Computed values

Measurements on unstrained Pd3Fe (Cu3Au type, Pm-3m) find an ordered moment of 2.7 μB (for Fe). L12 Pd3Fe (+2.4% biaxial strain in the (001) plane) was studied in PBEsol, where its density of states within about 0.2 eV of the Fermi energy equals 0.950 states/eV per atom, its Fermi velocity averaged over the Fermi surface equals 2.965 10⁵ m/s, its spin polarisation in the vicinity of the Fermi level equals -47.50 %, its largest on-site spin moment equals 3.261 Bohr magnetons, its strain energy per atom equals 9.950 meV/atom and its mean in-plane stress σ∥ (positive = tensile) equals 4.467 GPa.

Within PBEsol, Fe3CoNi2 in P4/mmm, No. 123 (+2% biaxial strain in the (001) plane) is found to have a density of states within about 0.2 eV of the Fermi energy of 0.924 states/eV per atom, a spin polarisation in the vicinity of the Fermi level of -62.10 % and a largest on-site spin moment of 2.686 Bohr magnetons.

Within PBE, Sb3InO4Se2 in Amm2, No. 38 (at 4 GPa) is found to have a density of states within about 0.2 eV of the Fermi energy of 0.075 states/eV per atom.

Experimentally, NbN (Fm-3m) has a shear modulus of 165 GPa (Voigt average of elastic constants measured by neutron scattering), a Young's modulus of 360 GPa (cubic, 298 K), a C11 of 608 GPa (295 K, neutron scattering) and a C12 of 134 GPa (295 K, neutron scattering). Within revPBE, NbN in Fm-3m, No. 225 (remark: doubtful: the cell's symmetry or starting geometry may have kept it from a lower structure) is found to have a density of states within about 0.2 eV of the Fermi energy of 0.506 states/eV per atom, a Fermi velocity averaged over the Fermi surface of 8.178 10⁵ m/s, a G_Hill of 129.0 GPa, a Young's modulus (Voigt–Reuss–Hill average) of 338.2 GPa, an elastic stiffness constant C11 of 627.6 GPa and an elastic stiffness constant C12 of 133.3 GPa.